We ran rVV10 on 6H-CdI2 (P3m1) and found that its lowest zone-centre optic mode frequency (negative when imaginary) is 15.34 1/cm.
When monoclinic TiNbGeSi3 (#5) is calculated with HISS, the V/N is 14.4 Å³ per atom.
When orthorhombic Al2CuCo (#44) is calculated with PET-OMat-S (machine-learned potential), the bulk modulus B is 139 GPa.
We ran r2SCAN+rVV10 on tetragonal Ti2PbBaO6 (#99) and found that its calculated minimum direct band gap is 2.502 eV.
When tetragonal ZnAg2SiTe4 (#82) is calculated with DFT-PBEsol (remark: doubtful), the average ε_∞ is 11.64 and the directionally averaged long-wavelength refractive index is 3.412.
We ran DFT-PBEsol on rhombohedral Y2CaP (#166) and found that its heat of formation is -0.77 eV atom⁻¹.
When tetragonal SnCdAg (#107) is calculated with r2SCAN+SOC, the DOS near E_F (about ±0.2 eV) is 0.369 states/eV per atom.
When Mo3SnS7Te (P3m1) (+1% uniaxial strain along [1-100], other dimensions held) is calculated with HSE06+D3(BJ), the DOS near E_F (about ±0.4 eV) is 0.057 states/eV per atom, the strain energy is 1.248 meV atom⁻¹ and the σ (uniaxial, tension positive) is 2.153 GPa.
When In2NAs (P3m1) (-1.5% biaxial strain in the (10-10) plane) is calculated with DFT (LDA), the V/N is 20.6 Å³ per atom.
When orthorhombic SrCaMgPBi (#36) is calculated with DFT (LDA), the m_e* is 0.28 m0.
When orthorhombic ZnSb2 (#33) is calculated with DFT-r2SCAN, the heat of formation is -0.08 eV atom⁻¹.
We ran DFT-r2SCAN on orthorhombic CoIrMoW (#47) (biaxially strained by +2.4% in the (001) plane) (remark: without LO-TO splitting) and found that its top zone-centre optical mode is 205 1/cm.
We ran MACE-MPA-0+D3(BJ) (machine-learned potential) on triclinic In3TlH4Te4 (#1) (remark: doubtful: it relaxed to a cell whose proportions differ from the given one's by over 8%; without LO-TO splitting) and found that its top zone-centre optical mode is 4123 1/cm.
When D022 Al3Ta (+1.5% [100]/[001] shear strain) is calculated with DFT-PBEsol, the DOS near E_F (about ±0.2 eV) is 0.169 states/eV per atom, the ⟨v_F⟩ is 3.274 10⁵ m/s, the strain energy is 1.202 meV atom⁻¹ and the tangential stress is 1.649 GPa.
We ran HISS on orthorhombic NiYB2 (#38) and found that its DOS near E_F (about ±0.2 eV) is 0.312 states/eV per atom and its ⟨v_F⟩ is 4.387 10⁵ m/s.
When monoclinic LaS2 (#12) is calculated with DFT-PBEsol (remark: without LO-TO splitting), the top zone-centre optical mode is 412 1/cm.
When monoclinic TaVGe4 (#12) (at a pressure of 10 GPa) is calculated with optB88-vdW, the calculated bandgap is 0.00 eV.
When MnGaSn (I4mm) (+0.5% biaxial strain in the (001) plane) is calculated with DFT-r2SCAN, the DOS near E_F (about ±0.4 eV) is 0.514 states/eV per atom, the highest phonon frequency at q = 0 for the cell used in the calculation is 176.0 1/cm and the largest atomic spin magnetic moment is 3.928 μB.
We ran PBEsol+U on trigonal NiLiCsF6 (#149) (remark: doubtful: differences from other cells or methods may come from unequal k-meshes, smearings or other settings) and found that its calculated bandgap is 2.46 eV.
When tetragonal AlSn2MgSr (#119) is calculated with PET-OMAD-S (machine-learned potential), the heat of formation is -0.36 eV atom⁻¹.
We ran SevenNet-l3i5 (machine-learned potential) on cubic TiScBa2O6 (#225) and found that its v_L (polycrystal) is 6.573 km s⁻¹, its transverse elastic wave velocity in the polycrystal is 3.605 km s⁻¹ and its Debye temperature Θ_D from the average sound velocity is 496.5 K.
We ran mTASK on orthorhombic SnAu2Ba2SbGe4 (#38) and found that its DOS near E_F (about ±0.2 eV) is 0.246 states/eV per atom.
We ran PET-MAD-S 1.6 (machine-learned potential) on monoclinic Bi3K3Te2SSe3 (#8) and found that its polycrystalline shear modulus in the Voigt-Reuss-Hill approximation is 17.28 GPa, its polycrystalline Young's modulus (Hill) is 43.41 GPa, its highest phonon frequency at q = 0 for the cell used in the calculation is 189.9 1/cm, its ΔE_mix vs. R3m KBiSSe and R3m KBiTeSe is 13.53 meV atom⁻¹, its Poisson's ratio (Voigt–Reuss–Hill average) is 0.256 and its v_L (polycrystal) is 3.112 km s⁻¹.
We ran DFT-PBEsol on cubic AgPtZrMg (#216) and found that its heat of formation is -0.58 eV atom⁻¹.
Experimentally, GaP (F-43m) has a volume of 20.24 Å³/atom (diffraction). When hexagonal GaP is calculated with PET-OMAD-S (machine-learned potential), the V/N is 20.1 Å³ per atom.
We ran DFT-PBEsol on cubic InNiRhHg (#216) (using the MgRhNiIn cell parameters) (remark: without LO-TO splitting) and found that its top zone-centre optical mode is 206 1/cm.
As measured, NiSi (Pnma) has a band gap of 0 eV (a metal, no gap). When monoclinic NiSi (#12) is calculated with vdW-DF-cx, the calculated bandgap is 0.00 eV.
We ran DFT-HSE06 on stannite SnMnCu2Se4 (#121) (biaxially strained by +1% in the (001) plane) and found that its net magnetic moment μ is 0.62 Bohr magnetons per atom.
When tetragonal GaCaSr (#129) is calculated with r2SCAN+D3(BJ), the heat of formation is -0.33 eV atom⁻¹.
When trigonal Hf2KN3 (#164) is calculated with PET-OMAD-S (machine-learned potential), the polycrystalline shear modulus in the Voigt-Reuss-Hill approximation is 79.15 GPa, the polycrystalline Young's modulus (Hill) is 199.9 GPa, the C11 is 325.7 GPa, the C12 is 103.4 GPa, the C13 is 43.16 GPa and the C33 is 257.0 GPa.
We ran TM on CdAt3 (C2) and found that its m_e* is 0.25 m0.
Experiment gives unstrained K (bcc, Im-3m) a band gap of 0 eV (a metal, no gap). When body-centered cubic K (biaxially strained by -1% in the (001) plane) is calculated with DFT-r2SCAN, the calculated bandgap is 0.00 eV.